{"compound": "CsRbPtC2", "space_group": "P3m1", "system": "(11-20)-oriented surface, 5.5 Å thick", "method": "HSE12", "calculated band gap [eV]": 1.15}
{"compound": "ordered Ta1.5Nb1.5GaN", "space_group": "Cm", "method": "HSE06", "calculated band gap [eV]": 0.00}
{"compound": "β-NaFeO2-type magnesium tin nitride", "system": "(100)-oriented surface, 14.8 Å thick", "method": "HISS", "calculated band gap [eV]": 1.84, "lab value": "bulk MgSnN2 (alloy, Fm-3m): band gap = 2.3 eV"}
{"compound": "Pd3In", "space_group": "P63/mmc", "system": "(10-10) surface, 9.8 Å film", "method": "HSE12", "calculated band gap [eV]": 0.00}
{"compound": "TaPt", "space_group": "P4/mmm", "system": "(101)-oriented surface, 13.8 Å thick", "method": "PBEsol", "calculated band gap [eV]": 0.00, "lab value": "bulk TaPt (phase not stated): band gap = 0 eV (a metal, no gap)"}
{"compound": "PbSbO2I", "space_group": "Cmcm", "system": "(100)-oriented surface, 5.7 Å thick", "method": "LDA", "calculated band gap [eV]": 1.51, "lab value": "bulk PbSbO2I (alloy, I4/mmm): band gap = 2.48 eV (UV/Vis diffuse reflectance)"}
{"compound": "La5PtZn4", "space_group": "P4/mmm", "system": "(101)-oriented surface, 14.5 Å thick", "method": "HSE06", "calculated band gap [eV]": 0.00}
{"compound": "MnPdGa2", "space_group": "P4/mmm", "system": "(110)-oriented surface, 3.9 Å thick", "method": "HSE06", "calculated band gap [eV]": 0.00}